DFT results

Formula; Symmetry; expt.; Functional; Result
LuCuIn; P6̄2m; -; r²SCAN; "mass density 9.87 g/cc; energy above the convex hull of competing phases -42 meV per atom; cohesive energy (E_coh) 4.00 eV atom⁻¹; DOS at the Fermi level 0.32 per eV per atom"
Ba2ZnBiN; P21/m; -; r2SCAN+rVV10; "mass density 5.81 g/cc; cohesive energy (E_coh) 3.41 eV atom⁻¹"
Nd₂PdAs₂; P6₃/mmc; -; r²SCAN; V/N 24.0 Å3/atom
TaWS₄; Pm; -; r2SCAN+rVV10; magnetic moment per atom 0.00 Bohr magnetons per atom
Cs₂RbAu₃As₂; R3̄m; -; r2SCAN+rVV10; "mass density 7.12 g/cc; cohesive energy (E_coh) 3.05 eV atom⁻¹"
FeCl3; Pnnm; FeCl3 (molysite, R-3): formation enthalpy -399.5 kJ/mol (298.15 K); r2SCAN+rVV10; formation energy from the elements -1.12 eV atom⁻¹
sodium ferrite; C222₁; NaFeO2 (Pna21): volume 13.60 Å³/atom (diffraction); r2SCAN+U; V/N 16.1 Å3/atom
(H₃O)K₃(HSO₄)₄; P1; -; r2SCAN+rVV10; formation energy from the elements -1.54 eV atom⁻¹